DFT results

HSEsol gives cubic PbHfO3 in Pm-3m a calculated Eg (direct) of 3.452 eV. Experiment gives PbHfO3 (perovskite, Pbam) a band gap of 3.4 eV (optical measurement).
LDA+U predicts that HfZrTi2O8 (hafnium zirconium titanium oxide) in C222, no. 21 has a calculated Eg (direct) of 2.112 eV.
PBE0@PBE gives SnO2 (tin oxide) in P41212, no. 92 (under 6 GPa pressure) a calculated Eg (direct) of 3.474 eV. In experiments on SnO2 (P42/mnm), the band gap is 3.6 eV (n-type).
HSE06@PBE predicts that Li2TaNbO6 (lithium tantalum niobium oxide) in R-3, no. 148 (-1% biaxial strain parallel to (0001)) has a calculated Eg (direct) of 4.892 eV.
DFT (LDA) predicts that NaLiSnMoO6 in R3, no. 146 has a calculated Eg (direct) of 2.538 eV.
HSE06@PBE predicts that ZnO (zinc oxide) in P63/mmc, no. 194 has a calculated Eg (direct) of 2.369 eV. Measurements on ZnO (hexagonal, P63mc) find a band gap of 3.3 eV.
HSE06@PBE predicts that WSSe in P-3m1 has a calculated Eg (direct) of 2.279 eV. As measured, WSSe (alloy, P63/mmc) has an optical gap of 1.77 eV (1 layer, micro-photoluminescence peak).
DFT-r2SCAN gives SiWO5 in I4mm, no. 107 a calculated Eg (direct) of 2.048 eV.
DFT-PBEsol gives SrCaTi2O6 (strontium calcium titanium oxide) in Imm2, no. 44 a calculated Eg (direct) of 2.303 eV.
HSE06@PBE gives MoSeTe in P-6m2, no. 187 (-1% biaxial strain parallel to (0001)) a calculated Eg (direct) of 1.262 eV.
GW (G0W0 from PBE) gives tetragonal SiS2 (in the GeS2 lattice) a calculated Eg (direct) of 4.709 eV.
HSE06@PBE predicts that SnCO4 in Cc, no. 9 has a calculated Eg (direct) of 3.471 eV.